DFT (PBEsol) predicts that Zn4CdTe5 [R-3m] (remark: doubtful) has a density of states within about 0.2 eV of the Fermi level of 0.417 states/eV per atom.
hybrid DFT (HSE06) predicts that TiZnCu2Se4 [I-42m] has a theoretical smallest direct gap of 1.603 eV.
PET-OMat-S (machine-learned potential) predicts that U3Si [I4/mmm] (started as Fmmm) has an elastic constant C44 of 100.7 GPa, a Poisson's ratio (Hill average) of 0.210, a longitudinal speed of sound in a polycrystal of 3.978 km/s, a transverse speed of sound in a polycrystal of 2.412 km/s and an elastic Debye temperature of 296.9 K.
DFT (r2SCAN) predicts that CrAs2S4 [P-1] has a net magnetic moment of 0.00 μB/atom.
DFT (r2SCAN) predicts that CdUO4 [Cmmm] (+1.6% uniaxial strain along [001]) has a lattice constant a of 6.841 Å, a lattice constant b of 6.995 Å, a lattice constant c of 3.583 Å, a density of 8.028 g/cm³, a mean distance to the nearest neighbour of 2.070 Å and a shortest distance from U to its first shell of neighbours of 1.935 Å. In experiments on CdUO4 (Cmmm), a = 6.849, b = 7.023, c = 3.514 Å (diffraction, on the paper's own axes).
MACE-MPA-0 (machine-learned potential) gives CoCd2 [Fddd] a formation energy of 0.18 eV/atom.
N12 gives In2Au4Mg [I4/mmm] a volume of 19.9 Å³/atom.
rSCAN predicts that wurtzite AlAs [P63mc] has a volume of 22.9 Å³/atom. Measurements on AlAs (F-43m) find a volume of 22.67 Å³/atom (diffraction).